Simulation summary

Formula, Space group, Method, B_0 [GPa], experiment
aluminum zirconium titanium oxide Al₄ZrTiO₁₀, "Amm2, No. 38", r2SCAN, 187, -
tantalum vanadium boride TaV₂B₆, "R3̄m, No. 166", PET-MAD-S 1.6 (machine-learned potential), 241, -
cadmium zirconium titanium oxide Cd₂ZrTiO₆, "R3, No. 146", MACE-MPA-0 (machine-learned potential), 102, -
Hf₂ZrCN₂, "I4/mmm, No. 139", MACE-MPA-0 (machine-learned potential), 275, -
gray As, R-3m, PBE+D3(BJ), 59, "bulk modulus 41.2 GPa (single crystal, single-crystal X-ray diffraction in helium at room temperature)"
TaNbTiVO₈, "Cm, No. 8", SevenNet-l3i5 (machine-learned potential), 147, -
diamond (carbon), -, GFN1-xTB (tight binding), 530, "bulk modulus 443 GPa (diamond, 298 K)"
LiSrAlIn2P4, P-42m, PET-OMat-S (machine-learned potential), 50, -
Hf₃ZrSi₄S₄, "I4mm, No. 107", PBE, 129, -
Ga4SbAs3, P-43m, PBEsol, 64, -
indium aluminum arsenide In₃Al₂As₅, "Imm2, No. 44", PBEsol, 62, -
intermetallic Co₂PtPd, "Pmmm, No. 47", EAM (force field), 222, -
platinum palladium silicide PtPd₅Si₃, "Amm2, No. 38", MACE-MPA-0 (machine-learned potential), 183, -
CdSiCTe, "R3m, No. 160", PET-OMat-S (machine-learned potential), 44, -
antifluorite Mg2Ge, Fm-3m, r2SCAN, 57, bulk modulus 54.6 GPa (Voigt average from measured stiffnesses)
gallium monophosphide, -, PBEsol+D3, 90, bulk modulus 88.7 GPa (zincblende)
In₄AlP₃As₂, "Cm, No. 8", MACE-MPA-0 (machine-learned potential), 67, -
GeSnO₄, "P2₁/c, No. 14", rigid-ion Morse (force field), 244, -
Ni2AlAs, Pmc21, MACE-MPA-0 (machine-learned potential), 120, -
intermetallic CdIn₂, "C2/m, No. 12", PBEsol, 43, -
Cu₂GaBSe₄, "I4̄, No. 82", PET-MAD-S 1.6+D3(BJ) (machine-learned potential), 77, -
intermetallic MnCo₂Ni, "Pmm2, No. 25", SevenNet-0 (machine-learned potential), 137, -
TeS₃, "Im3̄m, No. 229", optB88-vdW, 74, -
InGaO3, R3c, SevenNet-0 (machine-learned potential), 153, -